Q: What does PBE+D3(BJ) give for rhombohedral BiSb3Se2Te4 (R3m, No. 160) (+3% biaxial strain in (0001), no Poisson relaxation)?
A: The energy relative to the unstrained cell is 16.48 meV/atom and the mean in-plane stress, positive in tension is 2.742 GPa.

Task: estimate the HSE06@PBE result for β-Si3N4 (P63/m, No. 176) (starting from the P63/m structure).
Answer: calculated smallest direct gap 5.917 eV
When Si3N4 (cubic spinel, Fd-3m) is measured, the band gap is 4.8 eV (powder, soft X-ray absorption and emission spectroscopy).

Task: estimate the PBE+D3(BJ) result for trigonal TiSnS2Se2 (P3m1, No. 156) ((0001)-plane biaxial strain: -2%).
Answer: lattice constant a 3.534 Å, lattice constant c 11.89 Å, density 5.018 g/cm³, mean distance to the nearest neighbour 2.530 Å, shortest distance from S to its first shell of neighbours 2.422 Å and longest distance from S to its first shell of neighbours 2.550 Å

Q: What does PBE give for an isolated sheet of Sb2SSeTe (biaxially strained in plane by +4.5%)?
A: The lowest optical phonon at the zone centre (negative if imaginary) is -29.62 cm⁻¹.